Task: estimate the PET-OMAD-S (machine-learned potential) result for SnAu2SbBi2 (Cm) (at 4 GPa) (remark: doubtful).
Answer: volume 25.5 Å³ per atom

Task: estimate the r²SCAN result for Pb2SnZr3O9 (Cmmm).
Answer: volume 14.4 Å³ per atom

Task: estimate the rev-vdW-DF2 result for SiS (silicon(II) sulfide) (#74).
Answer: volume 23.8 Å³ per atom

Task: estimate the r²SCAN result for Sn2ZnS2Se (#36).
Answer: volume 28.2 Å³ per atom

Task: estimate the GGA-PBEsol result for In5GaP4Sb2 (Cm).
Answer: volume 27.2 Å³ per atom

Q: What does HSE give for Zr2Ti2Ag (#65)?
A: The volume is 19.7 Å³ per atom.

Q: What does GGA-PBEsol give for BaLa2O4 (#227)?
A: The volume is 20.1 Å³ per atom.

Q: What does MACE-MPA-0 (machine-learned potential) give for Fe4Co2PdNi (#99) (uniaxially strained by -2% along [110])?
A: The volume is 12.3 Å³ per atom.

Q: What does vdW-DF give for Cs2GaH4F (#123)?
A: The volume is 21.8 Å³ per atom.

Task: estimate the GGA-PBEsol result for InBN2 (#156).
Answer: volume 10.4 Å³ per atom

Task: estimate the r²SCAN result for K2TeBr6 (potassium hexabromotellurate(IV)) (#87).
Answer: volume 34.3 Å³ per atom
Experimentally, K2TeBr6 (Fm-3m) has a volume of 34.47 Å³/atom (diffraction).

Q: What does GGA-PBEsol give for Fe5CoPt4 (#65)?
A: The volume is 12.9 Å³ per atom.

Q: What does r²SCAN give for LiCrSe2 (#166)?
A: The volume is 18.5 Å³ per atom.

Task: estimate the PET-OMat-S (machine-learned potential) result for Ti2PSb (#194).
Answer: volume 18.1 Å³ per atom

Q: What does GGA-PBEsol give for Co3Zn (R-3m)?
A: The volume is 11.0 Å³ per atom.

Task: estimate the TM result for Sc4RuIr (#97) (at p = 4 GPa).
Answer: volume 19.1 Å³ per atom